PBEsol predicts that Cr4IrCoSi2 (space group #115) (remark: doubtful) has a bulk modulus B0 of 235 GPa. r²SCAN+rVV10 predicts that FePd2Ag (space group #123) (remark: doubtful: it relaxed to a cell whose proportions differ from the given one's by over 8%) has a volume per atom of 14.9 Å3/atom. PET-OMat-S (machine-learned potential) predicts that ZrCuGe (space group #139) has a lowest ω_opt(Γ) (< 0 if imaginary) of 100.1 cm-1. r2SCAN gives Ba2MnSe4 (space group #69) ([100] axis strained uniaxially by -2%) (remark: not the ground state) a largest on-site spin moment of 3.442 μ_B, a ΔE vs. the undeformed cell of 1.816 meV/atom and a σ (uniaxial, tension positive) of -1.197 GPa. PBEsol predicts that RbTeO4F (space group #2) has an enthalpy of formation of -0.99 eV per atom. HSE06 gives Mg3YTe4 (space group #65) a computed VBM–CBM gap of 0.00 eV. r2SCAN gives Ca3FeNb2O9 (space group P-3m1) (at 3 GPa) a density of states within about 0.4 eV of the Fermi energy of 0.143 states/eV per atom, a spin polarization ratio near the Fermi energy of -92.16 % and a largest on-site spin moment of 3.773 μ_B. HSE06 predicts that BeTl2GeTe4 (space group #42) (remark: doubtful: it includes the strain energy of another functional's geometry) has an energy measured from that of the I-42m ordering with an unlike-pair fraction of 100% of 21.87 meV/atom. LDA gives In2GaSbAs4 (space group #121) (lattice parameters set to In2GaAlAs4 values) a density of states within about 0.2 eV of the Fermi energy of 0.283 states/eV per atom. MACE-MPA-0+D3(BJ) (machine-learned potential) predicts that CsRbI2O6 (space group #6) has an enthalpy of formation of -1.30 eV per atom. PBEsol predicts that Pd2Si (space group P-62m) (+1% biaxial strain in the (10-10) plane) has a computed VBM–CBM gap of 0.00 eV. Experimentally, unstrained Pd2Si (P-62m) has a band gap of 0 eV (a metal, no gap). HSE06 gives HfWAg (space group P4/nmm) (on the lattice of HfTaAg) a density of states within about 0.2 eV of the Fermi energy of 0.348 states/eV per atom. rMGGAC predicts that 4Hb-TaS2 (space group #194) ([1-100] axis strained uniaxially by -3%) has a density of states within about 0.4 eV of the Fermi energy of 0.488 states/eV per atom. HSE06 predicts that PbSnMgTe3 (space group #15) (C2 ordering, 71% unlike pairs) (remark: doubtful: a label or description may not fit the structure that was computed) has a strong-absorption edge at α = 10 × 10⁴ cm⁻¹ of 1.492 eV, a 589 nm reflectivity of 54.23 %, a refractive index at 589 nm of 5.276, an extinction coefficient k at 589 nm of 2.593, a refractive index at 193 nm of 1.583 and an extinction coefficient k at 193 nm of 1.890. r2SCAN gives Mn3B4 (space group #71) (at 4 GPa) a volume per atom of 8.0 Å3/atom. As measured, Mn3B4 (Immm) at ambient pressure has a volume of 8.24 Å³/atom (diffraction). PBEsol gives CTAS (Ca3Al3Si2TaO14) a lowest ω_opt(Γ) (< 0 if imaginary) of 67.84 cm-1, an average ε∞ of 3.330, a n∞ (orientational average) of 1.825 and a birefringence (ne − no) of 0.052.